First-principles data

PbCdS2 [P3m1, trigonal] by DFT-LDA → volume 27.9 Å³ per atom
NbMoN2 [P-6m2, hexagonal], at 7.5 gigapascals by GGA-PBEsol → density of states within about 0.2 eV of the Fermi level 0.375 states/eV per atom
SnSi5 [P3m1], -1% biaxial strain in the (0001) plane by PET-MAD-S 1.6 (machine-learned potential) → energy relative to the unstrained cell 2.359 meV/atom, mean in-plane stress, positive in tension -1.713 GPa
LaAlPb [I41md] by r²SCAN+D3(BJ) (remark: doubtful: it includes the strain energy of another functional's geometry) → energy of formation -0.51 eV per atom
Ti4RuNi3Si4 [Pm, monoclinic] by r²SCAN → energy of formation -0.85 eV per atom
ordered Hf0.5Ti0.5Cl4 [P2, monoclinic] by optB88-vdW → volume 25.7 Å³ per atom
NaCoF3 [Cmcm] by GGA-PBEsol → spin polarisation near the Fermi level -100 %, largest spin moment on one atom 2.547 μB [measured: NaCoF3 (Pnma): ordered moment 2.89 μB (for Co, 4 K, powder neutron diffraction)]
Al3As2Sb [Imm2, orthorhombic] by PET-MAD-S 1.6+D3(BJ) (machine-learned potential) → volume 24.6 Å³ per atom
Zr2N2O [I4/mmm, tetragonal] by GGA-PBE (remark: doubtful) → hole mass (harmonic mean over directions) 0.631 m_e
Fe2SbCl, isolated sheet by GGA-PBEsol (remark: doubtful) → work function 4.94 eV
WC [Fm-3m] by r²SCAN+D3(BJ)-ATM+SOC → volume 10.3 Å³ per atom [measured: WC (P-6m2): volume 10.38 Å³/atom (diffraction)]
Ni, without spin polarization by DFT-LDA → energy relative to the ferromagnetic start 39.86 meV per Ni atom
MgZn3O4 [P3m1], -1% uniaxial strain along [0001] by GGA-PBEsol → mean transverse strain 0.323 %
Sc3YIn2Ga3As9 [P31m, trigonal] by MACE-MPA-0 (machine-learned potential) → volume 21.4 Å³ per atom
Ba2SbI [P3m1, trigonal] by SCAN → calculated band gap 1.77 eV
K4ZnP2 [R-3m, rhombohedral], +1% biaxial (0001) strain at constant perpendicular cell length by GGA-PBEsol → mean distance to the nearest neighbour 2.818 Å, shortest distance from K to its first shell of neighbours 3.209 Å, longest distance from K to its first shell of neighbours 3.912 Å